Computed values

CrNbCN (R3m)
functional: HSE
net magnetization: 0.50 Bohr magnetons per atom

Nb2RhAl3 (P63/mmc)
functional: r²SCAN
bulk modulus B0: 175 GPa

aragonite CaCO3 (Pnma), (0 0 1) facet, 11.9 Å film
functional: r2SCAN+D3(BJ)
ionization potential (IP): 5.26 eV

Ba2OsHO6 (Cm), substitutional K impurity at the Ba site, 1 in 10
functional: r²SCAN
remark: not the ground state
lattice parameter along the a axis: 7.987 Å
lattice constant b: 9.026 Å
lattice constant c: 5.486 Å
average distance from the dopant site to its 10 nearest neighbors: 2.919 Å
atomic volume change ΔΩ/Ω0: -0.026 %

SrCuZnGe2, (100) film, about 9 Å thick (on the ordered crystal's own axes), with In for the outermost Zn
functional: HSE
mean density of states in a window of roughly ±0.2 eV centred on EF: 0.336 states/eV per atom

PdAu4In (C2/m), (1 0 0) facet, 13.0 Å film
functional: r²SCAN
mean nearest-neighbour distance: 2.826 Å
height difference between the highest and lowest nuclei in the film: 11.46 Å
shortest nearest-neighbor distance: 2.781 Å

LaBrI2 (Cmcm), nanosheet, 1 layer
functional: HSE12s
ionization potential (IP): 6.96 eV

IrRh4Al5 (P4/mmm), (1 0 1) facet, 11.7 Å film
functional: DFT-LDA
mean density of states in a window of roughly ±0.2 eV centred on EF: 0.417 states/eV per atom

CaNiN (P42/mmc), substitutional Cu impurity at the Ni site, 1 in 8
functional: HSE
mean density of states in a window of roughly ±0.4 eV centred on EF: 0.013 states/eV per atom
largest atomic spin magnetic moment: 0.870 μ_B

LaNiO3 (R-3c), (11-20) facet, 5.4 Å film
functional: HSEsol
net magnetization: 0.20 Bohr magnetons per atom

Ga2TeSe (C2/m), sheet, 2 layers
functional: r2SCAN+D3(BJ)
me*: 0.25 mₑ

γ-WO3
functional: vdW-DF2
remark: doubtful: it includes the strain energy of another functional's geometry
ΔHf: -2.47 eV per atom
experiment: formation enthalpy = -842.9 kJ/mol

LiZrRhPb (F-43m), (1 1 0) facet, 13.7 Å film
functional: GGA-PBEsol
work function: 3.38 eV

CrMnRuSb (F-43m)
functional: PET-OMat-S (machine-learned potential)
bulk modulus B0: 126 GPa

MnCo6P4 (P-6m2)
functional: r2SCAN+rVV10
mean density of states in a window of roughly ±0.4 eV centred on EF: 0.488 states/eV per atom
spin polarization near EF: -27.48 %
largest atomic spin magnetic moment: 3.969 μ_B

MnCu3Al4 (P4/mmm), (1 1 0) facet, 10.3 Å film
functional: HISS
remark: doubtful
mean density of states in a window of roughly ±0.2 eV centred on EF: 0.186 states/eV per atom

Ba4B2N4O (Cmce), substitutional Ga impurity at the B site, 1 in 8
functional: HSE
calculated largest Eg near the Fermi energy: 3.683 eV
calculated highest occupied to lowest unoccupied eigenvalue gap: 3.683 eV

Fe2Si (P4/mmm), (1 0 1) facet, 10.5 Å film
functional: vdW-DF2
mean density of states in a window of roughly ±0.2 eV centred on EF: 0.698 states/eV per atom
spin polarization near EF: -14.43 %
largest atomic spin magnetic moment: 2.599 μ_B

ZnPSeS2, neutral antisite Se on the S sublattice in a sheet, 30-atom cell
functional: SCAN
conduction band minimum below the vacuum level: 3.70 eV

LaCuCoP2 (I-4m2), (1 0 0) facet, 7.9 Å film
functional: r²SCAN
surface energy per unit area: 1.17 J m-2

LiBa2Sr2B3N6 (Fmmm)
functional: GGA-PBEsol
hole effective mass mh* harmonically averaged over directions: 0.758 mₑ

V2Mo2S4TeSe3 (Pm)
functional: HSE06+D3(BJ)
net magnetization: 0.17 Bohr magnetons per atom

beta-GaSe (P63/mmc)
functional: r2SCAN+D3(BJ)
calculated largest Eg near the Fermi energy: 1.446 eV
calculated highest occupied to lowest unoccupied eigenvalue gap: 1.446 eV
experiment: band gap = 2.0 eV

Li2MnBr5 (Cm), substitutional Sn impurity at the Mn site, 1 in 4
functional: HSE
remark: doubtful: it includes the strain energy of another functional's geometry
substitution energy: 0.68 eV

Sc3AsS2 (C2/m), Ge substituting for As, 1 in 5
functional: HISS
mean density of states in a window of roughly ±0.4 eV centred on EF: 0.327 states/eV per atom

LiN3 (R-3m), (11-20) facet, 9.7 Å film
functional: TM
remark: doubtful: it includes the strain energy of another functional's geometry
surface energy per unit area: 0.28 J m-2

Co5Ge (Cmmm), neutral O in an interstitial position, 36-atom cell, Co-rich
functional: HSE
remark: doubtful: it includes the strain energy of another functional's geometry
defect formation energy: 0.75 eV

ThNAt (P4/nmm), substitutional C impurity at the N site, 1 in 8
functional: r2SCAN+rVV10
cell spin magnetic moment: 1 μ_B
largest atomic spin magnetic moment: 0.524 μ_B

Mn2Co4ZnIn (P4/mmm)
functional: GGA-PBEsol
net magnetization: 0.97 Bohr magnetons per atom

CaNi3Cu2 (P6/mmm), substitutional Au impurity at the Ni site, 1 in 18
functional: HISS
mean density of states in a window of roughly ±0.4 eV centred on EF: 0.344 states/eV per atom

Ag4CuZn5 (P4/mmm), (1 1 0) facet, 6.3 Å film
functional: HISS
work function: 4.47 eV

MgLa2Zn3Ga4 (C222), substitutional Sn impurity at the Ga site (site 2 of 3), 1 in 12
functional: r²SCAN
lattice parameter along the a axis: 6.157 Å
lattice constant b: 6.169 Å
lattice constant c: 10.82 Å
average distance from the dopant site to its 4 nearest neighbors: 2.704 Å
atomic volume change ΔΩ/Ω0: 1.431 %